Computed values

PET-OMAD-S (machine-learned potential) gives W3Hf5Si6Ge2 in Pmm2 (-1.2% uniaxial strain along [010]) a volume of 16.5 Å3/atom.
revPBE predicts that tausonite (strontium titanium oxide) has a calculated minimum direct band gap of 2.298 eV. When it is measured, the smallest direct gap is 3.85 eV (spectroscopic ellipsometry at room temperature).
r2SCAN predicts that triclinic SiGe in P1 (at 10 GPa) has a softest optical mode frequency at q = 0 (negative if unstable) of 92.70 1/cm.
LDA predicts that rock-salt NbC in Fm-3m (-1.6% biaxial strain in the (001) plane) (remark: without LO-TO splitting) has a top zone-centre optical mode of 605 1/cm. Experimentally, unstrained NbC (Fm-3m) has a zone-centre TO phonon of 17 THz (zone-centre optical mode, TO and LO not distinguished).
PBEsol predicts that a sheet of ZnAl2Te4 has a ⟨d_NN⟩ of 2.632 angstrom, a separation of the outermost nuclei along the surface normal of 10.44 angstrom, a lattice parameter along the a axis of 4.132 angstrom and a Te-site bond distance averaged over the first neighbor shell of 2.662 angstrom.
PET-OMat-S (machine-learned potential) gives BaTeSe in Fmmm (+0.5% biaxial strain in the (010) plane) an E_strained − E_unstrained of 0.427 meV atom⁻¹ and an average in-plane normal stress (+ tensile, − compressive) of 0.374 GPa.
PBE predicts that rhombohedral MgAg₄Cd₂Sn in R-3m (-1.5% uniaxial strain along [0001]) has a lattice parameter along the a axis of 4.821 angstrom, a unit cell dimension c of 23.68 angstrom, a density of 8.355 g/cm³, a ⟨d_NN⟩ of 2.870 angstrom, a shortest center-to-vertex distance in the Sn coordination polyhedron of 2.982 angstrom and a longest center-to-vertex distance in the Sn coordination polyhedron of 2.986 angstrom.
LDA predicts that rhombohedral GeBiSbS₄ in R3m has a volume of 22.1 Å3/atom.
r2SCAN predicts that SrC2N2Se2 in C2/c (on the lattice of SrC2N2S2) has a ⟨d_NN⟩ of 1.558 angstrom and a Se-site bond distance averaged over the first neighbor shell of 1.771 angstrom.
PBEsol gives LaScAl2O6 in I-42m a softest optical mode frequency at q = 0 (negative if unstable) of -209.2 1/cm.
PET-OMat-S (machine-learned potential) gives hexagonal Zr₃Co₃Ge₂Si in P-6 an isotropic shear modulus μ (Hill approximation) of 72.49 GPa, a polycrystalline Young's modulus (Hill) of 188.3 GPa, an elastic constant C11 of 228.4 GPa, an elastic constant C12 of 102.4 GPa, an elastic constant C13 of 131.3 GPa and an elastic constant C33 of 221.2 GPa.
MACE-MPA-0+D3(BJ) (machine-learned potential) gives trigonal CsAu₃Se₂ in P-3m1 (-0.75% biaxial strain in the (10-10) plane) a softest optical mode frequency at q = 0 (negative if unstable) of 34.31 1/cm.